First-principles data

## TaTi2C2Si [P-6m2], uniaxially strained by +0.8% along [11-20]
LDA results
volume: 12 Å³ per atom

## NiAs-type CuSn
PBE results
volume: 19 Å³ per atom
measured: volume = 19.33 Å³/atom (diffraction)

## Al7P3As2Sb2 [R3m]
GFN1-xTB (tight binding) results
volume: 22 Å³ per atom

## Cs2CdS2O6 [R-3m], at 6 GPa
PBE results
volume: 17 Å³ per atom

## GeZrO4 [Cmmm]
PBE+U results
volume: 12 Å³ per atom
measured: GeZrO4 (I41/a): volume = 10.41 Å³/atom (diffraction)

## Pb2SrIrO6 [Fm-3m], at a pressure of 9 GPa
LDA results
volume: 14 Å³ per atom

## NbWMo2S8 [P-6m2], at a pressure of 0.5 GPa
r²SCAN+rVV10+SOC results
volume: 18 Å³ per atom

## Ta6C2N [P312], (0001) biaxial strain, ε = -1.5%
PBE results
volume: 14 Å³ per atom

## HfSi3C4 [Pm], at a pressure of 3 GPa
PET-MAD-S 1.6 (machine-learned potential) results
volume: 13 Å³ per atom

## NaW7 [P-4m2], (110) biaxial strain, ε = +3%
PBE results
volume: 17 Å³ per atom

## GaAlSb2 [P-4m2]
PET-OMat-S (machine-learned potential) results
volume: 30 Å³ per atom

## Ti2Pt2GeSi [Pmn21]
MACE-MPA-0 (machine-learned potential) results
volume: 15 Å³ per atom

## Co3PtPdNi [Pmm2]
PBEsol results
volume: 12 Å³ per atom

## SnZn2O3 [P3m1]
PBE results
volume: 15 Å³ per atom

## MnS [P63/mmc]
revPBE results
remark: not the ground state; doubtful: it relaxed to a cell whose proportions differ from the given one's by over 8%
volume: 17 Å³ per atom
measured: MnS (F-43m): volume = 21.95 Å³/atom (diffraction)

## Cu6SbAsS8 [Pm], (100) biaxial strain, ε = -2.4%
PBE results
volume: 19 Å³ per atom

## TiTaWSi6 [P2]
r2SCAN results
volume: 14 Å³ per atom

## TaNb3VN5 [R3m], at a pressure of 2 GPa
PBEsol results
volume: 10 Å³ per atom

## NbAu7 [Im-3m]
r2SCAN results
volume: 18 Å³ per atom

## NbMoS4 [P-3m1], -1.6% biaxial strain in the (0001) plane
GFN1-xTB (tight binding) results
remark: doubtful: it relaxed to a cell whose proportions differ from the given one's by over 8%
volume: 17 Å³ per atom

## C15 CaIr2 [Fd-3m]
PBEsol results
volume: 18 Å³ per atom

## TaTe2 [P63/mmc]
r²SCAN+D3(BJ) results
volume: 27 Å³ per atom
measured: TaTe2 (C2/m): volume = 26.32 Å³/atom (diffraction)

## SnReS2Se2 [P3m1], (0001) biaxial strain, ε = -3%
r²SCAN+D3(BJ) results
volume: 21 Å³ per atom

## 4H-Si
MEAM (force field) results
volume: 20 Å³ per atom
measured: Si (Fd-3m): volume = 20.02 Å³/atom (298 K, diffraction)